Calculated properties

Formula	Symmetry	Case	Functional	Result	expt.
Ga6N5P	Cm	+1% biaxial strain parallel to (001)	PBE	a 12.46 angstrom; lattice parameter b 3.364 angstrom; unit-cell edge length c 7.890 angstrom; crystal density 5.421 g/cm3; nearest-neighbor distance averaged over all atoms 2.012 angstrom; shortest N–neighbor distance in the first coordination shell 1.970 angstrom	-
wurtzite CdO	P6_3mc	-	r²SCAN	a 3.666 angstrom; unit-cell edge length c 5.661 angstrom; crystal density 6.473 g/cm3; nearest-neighbor distance averaged over all atoms 2.200 angstrom	CdO (cubic, Fm-3m): density 8150 kg/m³ (298 K)
SnSi3C2Ge2	Amm2	-	PBEsol	a 3.786 angstrom; lattice parameter b 6.394 angstrom; unit-cell edge length c 10.75 angstrom; crystal density 4.749 g/cm3; nearest-neighbor distance averaged over all atoms 2.070 angstrom	-
Zr4InAlN2	P-6m2	+1% biaxial strain in the (0001) plane	PBEsol	a 3.278 angstrom; unit-cell edge length c 14.42 angstrom; crystal density 6.616 g/cm3; nearest-neighbor distance averaged over all atoms 2.452 angstrom; shortest Al–neighbor distance in the first coordination shell 2.968 angstrom; longest Al–neighbour distance in the first coordination sphere 3.278 angstrom	-
AlB2-type HfB2	P6/mmm	at 16 GPa	PBEsol	a 3.076 angstrom; unit-cell edge length c 3.382 angstrom; crystal density 11.99 g/cm3; nearest-neighbor distance averaged over all atoms 2.001 angstrom; shortest Hf–neighbor distance in the first coordination shell 2.452 angstrom; longest Hf–neighbour distance in the first coordination sphere 2.452 angstrom	HfB2 (P6/mmm) at ambient pressure: density 11.21 g/cm³; HfB2 (ZrB2 type, hexagonal, P6/mmm) at ambient pressure: a = 3.141, c = 3.47 Å (X-ray diffraction)
GaAlO3	Cm	+1.6% uniaxial strain along [001]	PBEsol	a 11.96 angstrom; lattice parameter b 2.981 angstrom; unit-cell edge length c 5.812 angstrom; crystal density 4.787 g/cm3; nearest-neighbor distance averaged over all atoms 1.831 angstrom; shortest Ga–neighbor distance in the first coordination shell 1.823 angstrom	-
alpha-Ti	P6_3/mmc	-	PBE	a 2.934 angstrom; unit-cell edge length c 4.641 angstrom; crystal density 4.595 g/cm3; nearest-neighbor distance averaged over all atoms 2.873 angstrom	a = 2.95, c = 4.68 Å (cph), density 4.5 g/cm³ (α, hexagonal)
ordered BaCuP0.5Sb0.5	P-6m2	+1% biaxial strain parallel to (0001)	PBEsol	a 4.391 angstrom; unit-cell edge length c 9.274 angstrom; crystal density 5.947 g/cm3; nearest-neighbor distance averaged over all atoms 2.804 angstrom; shortest Cu–neighbor distance in the first coordination shell 2.535 angstrom; longest Cu–neighbour distance in the first coordination sphere 2.535 angstrom	-
Co3Ge2	P-6m2	uniaxial strain ∥ [0001]: +1.5%	PBEsol	a 3.870 angstrom; unit-cell edge length c 4.875 angstrom; crystal density 8.456 g/cm3; nearest-neighbor distance averaged over all atoms 2.325 angstrom; shortest Co–neighbor distance in the first coordination shell 2.235 angstrom; longest Co–neighbour distance in the first coordination sphere 2.564 angstrom	-
MnCsP	P4/nmm	spin-polarized, FM	PBEsol	a 3.801 angstrom; unit-cell edge length c 12.13 angstrom; crystal density 4.146 g/cm3; nearest-neighbor distance averaged over all atoms 2.645 angstrom	MnCsP (P4/nmm): a = 4.28, c = 8.737 Å (diffraction)
GaIn2As3	P3m1	ordered P3m1 structure with 33% unlike-atom pairs	PBE	a 4.264 angstrom; unit-cell edge length c 21.12 angstrom; crystal density 5.234 g/cm3; nearest-neighbor distance averaged over all atoms 2.586 angstrom	-
HfSrO3	P4/mbm	uniaxial strain ∥ [110]: +0.75%	r²SCAN	a 5.758 angstrom; unit-cell edge length c 4.130 angstrom; crystal density 7.619 g/cm3; nearest-neighbor distance averaged over all atoms 2.183 angstrom; shortest Sr–neighbor distance in the first coordination shell 2.642 angstrom; longest Sr–neighbour distance in the first coordination sphere 2.879 angstrom	unstrained HfSrO3 (perovskite): density 7.74 g/cm³ (from unit-cell volume)
WSSe	-	sheet	PBE	a 3.253 angstrom; nearest-neighbor distance averaged over all atoms 2.466 angstrom; z_max − z_min of the atomic positions 3.252 angstrom	-
ordered CuIn0.5Al0.5O2	C2/m	-	PBEsol	a 11.52 angstrom; lattice parameter b 3.053 angstrom; unit-cell edge length c 5.425 angstrom; crystal density 5.855 g/cm3; nearest-neighbor distance averaged over all atoms 1.886 angstrom; β angle of the conventional unit cell 98.25 degrees	-
SmO	Fm-3m	-	PBEsol	a 4.944 angstrom; crystal density 9.146 g/cm3; nearest-neighbor distance averaged over all atoms 2.472 angstrom	a = 4.943 Å (powder)
GaN	-	+1.5% biaxial strain parallel to (11-20)	PBEsol	a 3.212 angstrom; unit-cell edge length c 5.263 angstrom; crystal density 5.987 g/cm3; nearest-neighbor distance averaged over all atoms 1.955 angstrom; shortest Ga–neighbor distance in the first coordination shell 1.955 angstrom; longest Ga–neighbour distance in the first coordination sphere 1.973 angstrom	unstrained GaN (hexagonal, P63mc): a = 3.18, c = 5.17 Å (300 K); unstrained GaN (wurtzite, P63mc): density 6.0865 g/cm³ (300 K, X-ray density)
ScNiO3	P4mm	at 3 GPa	PBEsol	a 3.559 angstrom; unit-cell edge length c 4.020 angstrom; crystal density 4.946 g/cm3; nearest-neighbor distance averaged over all atoms 1.895 angstrom; shortest O–neighbor distance in the first coordination shell 1.809 angstrom; longest O–neighbour distance in the first coordination sphere 1.903 angstrom	-
NiZrGe	Pnma	-	PBE	a 6.579 angstrom; lattice parameter b 3.892 angstrom; unit-cell edge length c 7.384 angstrom	a = 6.553, b = 3.883, c = 7.36 Å (quoted from experiment, on the paper's own axes)
AuCu3Sn4	P2/m	at 3 GPa	PBE	a 5.162 angstrom; lattice parameter b 4.210 angstrom; unit-cell edge length c 7.279 angstrom; crystal density 9.053 g/cm3; nearest-neighbor distance averaged over all atoms 2.632 angstrom; shortest Sn–neighbor distance in the first coordination shell 2.652 angstrom	-
ordered Hf0.75Zr0.25O2	P-42m	-0.5% biaxial strain parallel to (001)	PBEsol	a 5.011 angstrom; unit-cell edge length c 5.154 angstrom; crystal density 9.685 g/cm3; nearest-neighbor distance averaged over all atoms 2.052 angstrom; longest O–neighbour distance in the first coordination sphere 2.077 angstrom; ε⊥ (normal to the (001) plane) 0.221 %	-
HfSn3Se8	P-4m2	at 2 GPa	PBE+D3(BJ)	a 4.461 angstrom; unit-cell edge length c 15.04 angstrom; crystal density 6.472 g/cm3; nearest-neighbor distance averaged over all atoms 2.623 angstrom; shortest Se–neighbor distance in the first coordination shell 2.562 angstrom; longest Se–neighbour distance in the first coordination sphere 2.659 angstrom	-
Fe3CoNi8	Pmmm	-	PBEsol	a 3.474 angstrom; lattice parameter b 3.513 angstrom; unit-cell edge length c 10.41 angstrom; crystal density 9.093 g/cm3; nearest-neighbor distance averaged over all atoms 2.452 angstrom; shortest Co–neighbor distance in the first coordination shell 2.441 angstrom	-
CdSn5O6	Pmm2	+1% biaxial strain parallel to (001)	PBE+D3(BJ)	a 3.894 angstrom; lattice parameter b 11.52 angstrom; unit-cell edge length c 4.651 angstrom; crystal density 6.385 g/cm3; nearest-neighbor distance averaged over all atoms 2.206 angstrom; shortest Cd–neighbor distance in the first coordination shell 2.238 angstrom	-
Ni3Mn3AsP2	P-6	-1.2% biaxial strain parallel to (0001)	PBEsol	a 5.813 angstrom; unit-cell edge length c 3.472 angstrom; crystal density 7.808 g/cm3; nearest-neighbor distance averaged over all atoms 2.247 angstrom; shortest As–neighbor distance in the first coordination shell 2.245 angstrom; longest As–neighbour distance in the first coordination sphere 2.245 angstrom	-
Ni3CoSi8	C2/m	uniaxial strain ∥ [010]: +1%	LDA	a 12.49 angstrom; lattice parameter b 3.810 angstrom; unit-cell edge length c 6.487 angstrom; crystal density 5.032 g/cm3; nearest-neighbor distance averaged over all atoms 2.290 angstrom; shortest Si–neighbor distance in the first coordination shell 2.277 angstrom	-
MgPb2SSe2	Immm	-	PBEsol	a 4.055 angstrom; lattice parameter b 5.969 angstrom; unit-cell edge length c 12.44 angstrom; crystal density 6.937 g/cm3; nearest-neighbor distance averaged over all atoms 2.791 angstrom; shortest Se–neighbor distance in the first coordination shell 2.724 angstrom	-
α-CsCl	Pm-3m	-1% biaxial strain parallel to (111)	PBEsol	a 4.048 angstrom; crystal density 4.215 g/cm3; nearest-neighbor distance averaged over all atoms 3.491 angstrom; shortest Cl–neighbor distance in the first coordination shell 3.491 angstrom; longest Cl–neighbour distance in the first coordination sphere 3.550 angstrom; ε⊥ (normal to the (111) plane) 0.893 %	unstrained CsCl (Pm-3m): a = 4.123 Å, density 3.97 g/cm³ (288 to 298 K)
MnOF	Pnma	-1% biaxial strain parallel to (100)	rev-vdW-DF2	a 11.44 angstrom; lattice parameter b 3.681 angstrom; unit-cell edge length c 3.204 angstrom; crystal density 4.426 g/cm3; nearest-neighbor distance averaged over all atoms 1.896 angstrom; shortest Mn–neighbor distance in the first coordination shell 1.893 angstrom	-
ordered In0.5Al0.5N	R3m	-	PBEsol	a 3.301 angstrom; unit-cell edge length c 16.39 angstrom; crystal density 5.468 g/cm3; nearest-neighbor distance averaged over all atoms 1.951 angstrom; shortest N–neighbor distance in the first coordination shell 1.861 angstrom; longest N–neighbour distance in the first coordination sphere 2.174 angstrom	-
B2 AlRu	Pm-3m	-	r²SCAN	a 2.982 angstrom; crystal density 8.019 g/cm3; nearest-neighbor distance averaged over all atoms 2.583 angstrom; shortest Al–neighbor distance in the first coordination shell 2.583 angstrom; longest Al–neighbour distance in the first coordination sphere 2.583 angstrom	a = 2.992 Å (quoted from Fleischer et al.), density 7.87 g/cm³ (CsCl type (B2), theoretical density)
Zn5Ni4Pt	C2/m	uniaxial strain ∥ [100]: -1.5%	PBEsol	a 7.544 angstrom; lattice parameter b 3.838 angstrom; unit-cell edge length c 8.375 angstrom; crystal density 10.45 g/cm3; nearest-neighbor distance averaged over all atoms 2.472 angstrom; shortest Ni–neighbor distance in the first coordination shell 2.446 angstrom	-
Mo4TaTi	P2/m	-1.5% biaxial strain parallel to (001)	r²SCAN	a 2.765 angstrom; lattice parameter b 4.387 angstrom; unit-cell edge length c 7.839 angstrom; crystal density 10.70 g/cm3; nearest-neighbor distance averaged over all atoms 2.698 angstrom; shortest Ti–neighbor distance in the first coordination shell 2.718 angstrom	-